First-principles data

Bi4B6O15 in C2/c was studied in r2SCAN+rVV10, where its total magnetic moment per atom equals 0.0 Bohr magnetons per atom.

Within r2SCAN+rVV10, Na2SrNb2O7 in I4/mmm is found to have a total magnetic moment per atom of 0.0 Bohr magnetons per atom.

Sc2CO in R-3m was studied in r2SCAN+rVV10, where its total magnetic moment per atom equals 0.0 Bohr magnetons per atom.

1T-HfS2 in P-3m1 was studied in r2SCAN+rVV10, where its total magnetic moment per atom equals 0.0 Bohr magnetons per atom.

Within HSE06, Bi16O16(CO3)(SO3)7 in P1 is found to have a total magnetic moment per atom of 0.0 Bohr magnetons per atom.

HfCl in R-3m was studied in r2SCAN+D4, where its total magnetic moment per atom equals 0.0 Bohr magnetons per atom.

Within r2SCAN+rVV10, Sc3Bi2Te in Cmcm is found to have a total magnetic moment per atom of 0.0 Bohr magnetons per atom.

Within rev-vdW-DF2, Sr2ZnAl in R3m is found to have a total magnetic moment per atom of 0.0 Bohr magnetons per atom.

Within HSE06, Pb5Zr4TiO15 in Cm is found to have a total magnetic moment per atom of 0.0 Bohr magnetons per atom.

TlAsO2 in Cc was studied in r²SCAN, where its total magnetic moment per atom equals 0.0 Bohr magnetons per atom.

Within PBEsol, Pt3In7 in Im-3m is found to have a total magnetic moment per atom of 0.0 Bohr magnetons per atom.

CsPd2Sn in Pmmn was studied in r²SCAN, where its total magnetic moment per atom equals 0.0 Bohr magnetons per atom.

Within r²SCAN, CaPd4Sb2 in P42/mnm is found to have a total magnetic moment per atom of 0.0 Bohr magnetons per atom.

La7Ga16RuO36 in P1 was studied in r²SCAN (remark: the magnetic order is undecided), where its total magnetic moment per atom equals 0.0 Bohr magnetons per atom.

HfNiIr2 in P4/mmm was studied in r²SCAN, where its total magnetic moment per atom equals 0.0 Bohr magnetons per atom.

Within r²SCAN, Zr5AuSb3 in P63/mcm is found to have a total magnetic moment per atom of 0.0 Bohr magnetons per atom.

Within r2SCAN+rVV10, β-pyrochlore CsOs2O6 is found to have a total magnetic moment per atom of 0.0 Bohr magnetons per atom.

Sr7Nb6O21 in R-3 was studied in PBEsol, where its total magnetic moment per atom equals 0.0 Bohr magnetons per atom.

Pd8Si in I4/mmm was studied in r2SCAN+rVV10, where its total magnetic moment per atom equals 0.0 Bohr magnetons per atom.

Experiment gives Mn3InN (Pm-3m) a saturation moment per atom of 0.618 μB (perovskite, ferromagnetic, per Mn atom). antiperovskite Mn3InN in Pm-3m was studied in r2SCAN+rVV10, where its total magnetic moment per atom equals 0.7 Bohr magnetons per atom.

Within r²SCAN, Sr2CuGe2O7 in P-421m is found to have a total magnetic moment per atom of 0.0 Bohr magnetons per atom.

Within r2SCAN+rVV10, Ca3In2Br8 in C2/m is found to have a total magnetic moment per atom of 0.0 Bohr magnetons per atom.

U3Co2Si7 in Cmmm was studied in r²SCAN, where its total magnetic moment per atom equals 0.0 Bohr magnetons per atom.

Within r2SCANh, zinc-blende CdTe in F-43m is found to have a total magnetic moment per atom of 0.0 Bohr magnetons per atom.

Within r2SCAN+rVV10, Ga4SnSb2Se in I-42m is found to have a total magnetic moment per atom of 0.0 Bohr magnetons per atom.

Ba12CuRu3O28 in P1 was studied in r²SCAN (remark: the magnetic order is undecided), where its total magnetic moment per atom equals 0.1 Bohr magnetons per atom.

Within r2SCAN+rVV10, Pt2Se3 in R-3m is found to have a total magnetic moment per atom of 0.0 Bohr magnetons per atom.

Ti4VAl2CN2 in R3m was studied in r²SCAN, where its total magnetic moment per atom equals 0.0 Bohr magnetons per atom.

rock-salt SnTe in Fm-3m was studied in r2SCAN+rVV10, where its total magnetic moment per atom equals 0.0 Bohr magnetons per atom.

diaspore (AlO(OH)) in Pnma was studied in r2SCAN+rVV10, where its total magnetic moment per atom equals 0.0 Bohr magnetons per atom.

Within r2SCAN+U, NaFe(SO4)F in C2/c is found to have a total magnetic moment per atom of 0.0 Bohr magnetons per atom.

Experimentally, LiCoPO4 (Pnma) has a saturation moment per atom of 0.5143 μB (olivine, orthorhombic, along b, pulsed-field magnetization). LiCoPO4 in Pnma was studied in r2SCAN+U, where its total magnetic moment per atom equals 0.0 Bohr magnetons per atom.